Formula; Space group; Case; Theory; Remark; Result; measured
tetragonal Ca2Mn2N (calcium manganese nitride); #123; +1% biaxial strain in the (001) plane, other dimensions held; CHGNet 0.3.0 (machine-learned potential); -; "energy relative to the unstrained cell 1.429 meV/atom; mean in-plane stress, positive in tension 1.124 GPa"; -
orthorhombic Ti2SiGe; #47; -0.5% biaxial strain in the (001) plane; DFT-LDA; -; "density of states within about 0.2 eV of the Fermi level 0.584 states/eV per atom; energy relative to the unstrained cell 0.501 meV/atom; mean in-plane stress, positive in tension -1.010 GPa"; -
tetragonal Ni2AlSe2 (nickel aluminum selenide); #139; -; SevenNet-l3i5 (machine-learned potential); -; "elastic constant C11 37.85 GPa; elastic constant C12 47.27 GPa; elastic constant C13 47.23 GPa; elastic constant C33 90.72 GPa; elastic constant C44 -33.29 GPa"; -
monoclinic ScBN2; #8; -; PET-OMAD-S (machine-learned potential); -; lowest optical phonon at the zone centre (negative if imaginary) -387.1 cm⁻¹; -
La4MnFeO8; Cmmm; -; PBE+U; -; "lattice constant a 5.614 Å; lattice constant b 12.59 Å; lattice constant c 5.751 Å"; -
AgCuIn2Se4; Aem2; -; PBEsol+D3(BJ); doubtful: it includes the strain energy of another functional's geometry; formation energy -0.24 eV/atom; -
monoclinic HfZrS4 (hafnium zirconium sulfide); #10; -; r2SCAN+rVV10; -; hole mass (harmonic mean over directions) 0.651 m_e; -
ZrSnSe4 (zirconium tin selenide); -; free-standing 2D crystal; PW91+SOC; -; density of states within about 0.2 eV of the Fermi level 0.199 states/eV per atom; -
rhombohedral Mg2SnSiO6; #146; -; r²SCAN; -; volume 9.9 Å³/atom; -
tetragonal intermetallic MoSn2; #139; -; GGA-PBE; -; elastic Debye temperature 362.2 K; -
AgTiV2O6; Cm; -; GGA-PBEsol; -; formation energy -2.20 eV/atom; -
rhombohedral PbSrF4 (lead strontium fluoride); #166; -; optB88-vdW; -; volume 16.8 Å³/atom; -
rhombohedral In2GaAlO6 (indium gallium aluminum oxide); #146; -; GGA-PBEsol; -; "elastic constant C13 99.25 GPa; elastic constant C33 244.0 GPa; elastic constant C44 77.16 GPa; Poisson's ratio (Hill average) 0.291; longitudinal speed of sound in a polycrystal 6.683 km/s; transverse speed of sound in a polycrystal 3.628 km/s"; -
rhombohedral GaInAsSb; #160; -; PET-OMat-S (machine-learned potential); -; elastic constant C44 22.87 GPa; -
4H-silicon carbide; -; started as P63mc; PET-OMat-S (machine-learned potential); -; "shear modulus (Hill average) 185.2 GPa; Young's modulus (Hill average) 430.6 GPa; energy relative to the Imm2 structure -340.0 meV/atom"; "Young's modulus 440 GPa (mixed 4H and 6H, ceramic, 1 wt% C added, 0.22 wt% O in powder, mainly 6H); SiC (alpha, P63mc): shear modulus 192 GPa (293 K)"
monoclinic YLuTa2O8 (yttrium lutetium tantalum oxide); #3; -; MACE-MPA-0 (machine-learned potential); -; volume 12.6 Å³/atom; -
IrNi7Ge2Si6; Pm; -; MACE-MPA-0 (machine-learned potential); -; formation energy -0.47 eV/atom; -
HfMoSi; Pnma; -; r²SCAN; -; calculated band gap 0.00 eV; -
monoclinic Ni4GeSi3; #6; -; GGA-PBE; doubtful: it includes the strain energy of another functional's geometry; formation energy -0.42 eV/atom; -
orthorhombic ZrVSiGe; #25; at 2.5 GPa; PET-MAD-S 1.6 (machine-learned potential); -; volume 16.0 Å³/atom; -
trigonal As4AlGaN3P3; #156; -; PET-OMat-S (machine-learned potential); doubtful: it relaxed to a cell whose proportions differ from the given one's by over 8%; volume 20.8 Å³/atom; -
half-Heusler PdMnSb; -; -; GGA-PBE; -; volume 20.0 Å³/atom; volume 20.16 Å³/atom (diffraction)
Hf3VCN3; Amm2; spins ferromagnetic; GGA-PBE; -; "lattice constant a 3.169 Å; lattice constant b 8.990 Å; lattice constant c 6.319 Å; density 11.81 g/cm³; mean distance to the nearest neighbour 2.210 Å"; -
Cs3Rb3CoO4; P63mc; -; PBE+U; -; largest spin moment on one atom 2.620 μB; -
tetragonal intermetallic TaAl; #123; +2% uniaxial strain along [001], other dimensions held; PET-OMat-S (machine-learned potential); -; lowest optical phonon at the zone centre (negative if imaginary) 197.1 cm⁻¹; -
tetragonal intermetallic HfNbCr2Mo4; #123; -; rSCAN; doubtful: the average over energy may be far from the value at the Fermi level itself, and can even change the other way; density of states within about 0.2 eV of the Fermi level 0.684 states/eV per atom; -
tetragonal intermetallic Ag6InAu; #123; -; DFT-LDA; -; volume 16.8 Å³/atom; -
Bi4S3Te3; R3m; +1% biaxial strain in the (0001) plane; PBE+D3(BJ); -; strain normal to the (0001) plane -1.135 %; -
monoclinic CdZn5O6 (cadmium zinc oxide); #8; -; SCAN; -; calculated band gap 0.73 eV; -
germanium monosulfide; -; free-standing 2D crystal, +1.5% uniaxial strain along a shortest lattice vector; GGA-PBE; without LO-TO splitting; highest zone-center phonon 331 cm-1; -
In2Al2S3Se; Pm; -0.75% biaxial strain in the (010) plane; GGA-PBEsol; -; "longest distance from Se to its first shell of neighbours 2.678 Å; strain normal to the (010) plane 0.338 %"; -
tetragonal RbInZr2O6 (rubidium indium zirconium oxide); #121; at 4 GPa; revPBE; -; lowest optical phonon at the zone centre (negative if imaginary) -139.3 cm⁻¹; -